Formula & Space group & System & Functional & Computed minimum direct band gap [eV] & measured \\
\hline
Ga2PAs & Pmn21 & +1% biaxial strain in the (001) plane & DFT-r2SCAN & 1.485 & GaP0.5As0.5 (alloy, F-43m): smallest direct gap = 2.04 eV (polycrystal, 1e+17 carriers per cm³, 300 K, electroreflectance) \\
Mg4AlNbO8 & I-4 & +1.12% shear strain between [001] and [100] & HSE06@PBE & 5.163 & - \\
Cl4 I1 Rb5 & P4/mmm & using the Cs$_{5}$Cl$_{4}$I cell parameters & WC & 3.548 & - \\
I1 Na1 O6 Pb2 & Fm$\bar{3}$m & - & HSE06@PBE & 4.236 & - \\
O8 Si3 Ti1 & C2/m & using the GeSi$_{3}$O$_{8}$ cell parameters & DFT-PBEsol & 1.796 & - \\
Al1 Ga2 In1 S6 & Cm & uniaxial strain ε = -0.75% along [010] & HSE06@PBE & 2.660 & - \\
Ga1 In1 Rb2 Se4 & I$\bar{4}$2m & - & HSE06@PBE & 2.857 & - \\
ScPb2BiO6 & Amm2 & - & DFT-HSE06 & 0.637 & - \\
K2PtCl6-type Rb$_{2}$TiCl$_{6}$ & - & - & r²SCAN0 & 4.483 & - \\
thortveitite-type Zn$_{2}$V$_{2}$O$_{7}$ & - & - & DFT-HSE06 & 3.916 & - \\
ScAlB2N4 & P3m1 & on the lattice of GaAlB2N4 & HSEsol & 3.039 & - \\
ZnCdSe2 & P3m1 & +3.6% biaxial strain in the (0001) plane & DFT-HSE06 & 1.641 & unstrained ZnCdSe2 (alloy, F-43m): band gap = 2.1 eV (experimental value quoted from Adachi's 2009 compilation) \\
O6 Pb1 Sn1 Zr2 & P4/mmm & - & DFT-PBE & 2.062 & - \\
B2 In1 N3 & - & freestanding sheet & LAK & 3.588 & - \\
wurtzite SiGe & P63mc & - & DFT-HSE06 & 1.143 & - \\
GeSi3O8 & P-4 & +0.5% biaxial strain in the (001) plane & HSE06@PBE & 7.184 & - \\
γ-CuBr & F$\bar{4}$3m & (111) biaxial strain, ε$_{∥}$ = +2%, ε$_{⊥}$ = 0 & GW (G₀W₀@PBE) & 1.165 & unstrained CuBr (F-43m): band gap = 3.08 eV \\
Mo3 Se8 W1 & Pmm2 & - & HSE06@PBE & 1.583 & - \\
Mg3 O4 Zn1 & R$\bar{3}$m & pressurized to 9 GPa & DFT-PBEsol & 3.634 & - \\
CdZnTe2 & P-4m2 & - & r²SCAN0 & 2.798 & - \\
GeO2 & I41/amd & - & HSE03 & 5.011 & GeO2 (rutile, P42/mnm): band gap = 4.6 eV (single crystal, spectroscopic ellipsometry) \\
21R-SiC & R3m & +2% biaxial strain in the (0001) plane & PBE+D3(BJ) & 2.917 & unstrained SiC (3C, F-43m): smallest direct gap = 5.8 eV (X5v-X1c critical point transition, assigned with band calculation, reflectivity) \\
Bi1 Cl6 Cu1 Rb2 & Fm$\bar{3}$m & - & DFT-r2SCAN & 2.077 & - \\
Al2 As1 P1 & P$\bar{4}$m2 & - & DFT (LDA) & 1.322 & - \\